Calculated properties

Ca4PbTe5 (space group I4/mmm) by DFT-HSE06 -> calculated smallest direct gap 1.720 eV
niobium vanadium carbide NbV2C (space group Cmcm) by DFT-r2SCAN -> volume 11.8 Å³/atom
10H-SiC (space group P3m1), +1% biaxial strain in the (10-10) plane by DFT-PBEsol -> volume 10.5 Å³/atom; vs expt.: unstrained SiC (P3m1): volume 10.34 Å³/atom (diffraction)
NaIrSSe (space group R3m) by DFT-PBEsol -> elastic constant C13 40.99 GPa, elastic constant C33 77.34 GPa, elastic constant C44 11.87 GPa, Poisson's ratio (Hill average) 0.333, longitudinal speed of sound in a polycrystal 3.807 km/s, transverse speed of sound in a polycrystal 1.905 km/s